Calculations on CaY2Te4 in P2/m with r²SCAN+rVV10 yield a volume of 34.2 Å³/atom. With r²SCAN+rVV10, we obtain for BaMgO2 in P3121 a volume of 16.8 Å³/atom. Calculations on InIrO in R-3, No. 148 (NM calculation) with r²SCAN yield a volume of 15.0 Å³/atom. With r²SCAN, we obtain for CaSn(CO3)2 in P21/c, No. 14 a volume of 14.0 Å³/atom. With r²SCAN, we obtain for Hf3Si5 in P-6m2, No. 187 a volume of 18.1 Å³/atom. With r²SCAN, we obtain for germania (GeO2) in C2/m, No. 12 a volume of 13.0 Å³/atom. As measured, GeO2 (P42/mnm) has a volume of 9.23 Å³/atom (diffraction). With r²SCAN+rVV10, we obtain for MgSO3·5H2O in P1, No. 1 a volume of 8.1 Å³/atom. With r²SCAN, we obtain for SrCaS2 in P4/nmm a volume of 25.4 Å³/atom. With r²SCAN, we obtain for PdSi3 in R-3m a volume of 17.9 Å³/atom. Calculations on Pr4RuPt7 in R-3m, No. 166 with r²SCAN yield a volume of 19.5 Å³/atom. With r²SCAN, we obtain for AuGaZrO4 in P-1, No. 2 a volume of 13.6 Å³/atom. Calculations on TcTe2O6 in I4cm, No. 108 with HSE06 yield a volume of 15.0 Å³/atom.